CsBaBr3 (Pnma, #62)
functional: r²SCAN
mass density: 3.70 g/cm³
E_hull (compound itself excluded from the hull): 40 meV atom⁻¹
cohesive energy (E_coh): 3.65 eV per atom
experiment: CsBaBr3 (phase not stated): density = 3.8 g/cm³ (single crystal, Eu-doped)

LaNiAs (P-6m2, #187)
functional: HSE06
calculated band gap: 0.00 eV

K4WO4Te (Pm, #6)
functional: HSE06
calculated band gap: 3.01 eV

CsMnP (P4/nmm)
functional: r2SCAN+rVV10
maximum magnetic moment on an individual atom: 3.88 Bohr magnetons
spontaneous magnetization: 0.00 T
energy change from FM to the most stable non-FM ordering: -465 meV per magnetic atom
experiment: ordered moment = 3.55 μB (for Mn, at 5 K, by neutron diffraction, on a powder)

TlCuSe (P4/nmm)
functional: vdW-DF3-opt2
net magnetization: 0.00 μB/atom

PbVF7 (Pm, #6), element: Li
functional: r2SCAN+U
mean binding energy of lithium atoms occupying interstitial voids: 4.74 eV per atom
average Li insertion potential vs. Li metal: 4.74 V
volume increase of the Li-filled structure relative to the unfilled host: 8.9 %
moles of Li atoms taken up per mole of host formula units: 1
ΔE vs. competing phases (Li-filled host): 41 meV atom⁻¹

MnV2O5 (Cc)
functional: PBE+U
maximum magnetic moment on an individual atom: 4.02 Bohr magnetons
spontaneous magnetization: 0.00 T
energy change from FM to the most stable non-FM ordering: -1 meV per magnetic atom

K3Mg2B11P14 (P21)
functional: r2SCAN+rVV10
volume: 15.4 Å³/atom

Na2AuAs (Cmcm, #63)
functional: PBE
net magnetization: 0.00 μB/atom

Ba3Gd2Sc2O9 (R32, #155)
functional: PBE
volume: 16.1 Å³/atom

LaSmSb (P4/nmm)
functional: r²SCAN
volume: 32.1 Å³/atom

4H-strontium manganite (P6_3/mmc, #194), transition: Néel
functional: r2SCAN+U fit to orders
Curie–Weiss temperature ΘCW from exchange parameters fitted to magnetic orderings: -301 K
spin-wave bandwidth from exchange constants fitted to magnetic orderings: 44 meV
spin-wave velocity vsw from exchange constants fitted to different magnetic orders: 13.2 km/s

BaAlGeH (P3m1, #156)
functional: r²SCAN
high-frequency dielectric constant ε∞ (r2SCAN): 12.33

SrGe2N2 (P-3m1, #164)
functional: r²SCAN
mass density: 5.17 g/cm³
cohesive energy (E_coh): 3.95 eV per atom

MgTcO3 (R-3, #148)
functional: r²SCAN
volume: 10.7 Å³/atom

lanthanum yttrium oxide (R3c, #161), compare: mixture
functional: RPBE against the same mixture
ΔE_RPBE vs. competing-phase mixture: 23 meV atom⁻¹